First-principles data

Compound, Space group, Method, Result, observed
Nb13In3, Amm2, DFT (r2SCAN), computed energy gap 0.0 eV, -
Sc8C3OS4, R-3m, DFT (r2SCAN), ΔH_f -1.9 eV/atom, -
SnZnCu2Te3Se, Cm, Boltzmann equation in r2SCAN, "relative coherence contribution to the lattice thermal conductivity at 300 K (BTE, r2SCAN) 1.25 %; r2SCAN Boltzmann-equation mean phonon linewidth relative to frequency at 300 K 1.51 %", -
(C2H7ON4)(C2N3), C2/c, r2SCAN+rVV10, K_0 22 GPa, -
CrAl6Ca4O16, I-4, DFT (r2SCAN), K_0 79 GPa, -
HP-SnPdLa, -, "r2SCAN, from the Fermi surface", average plasma frequency ω_p 2.11 eV, -
ordered CdSe0.5S0.5, Pna2_1, r2SCAN+rVV10, ρ_calc 5.23 g/cm³; energy above the convex hull of competing phases 2 meV per atom; atomization energy per atom 2.86 eV/atom, -
ZnSc2S4, Fd-3m, hybrid DFT (HSE06), computed energy gap 1.5 eV, "band gap 2.07 eV (powder, diffuse reflectance)"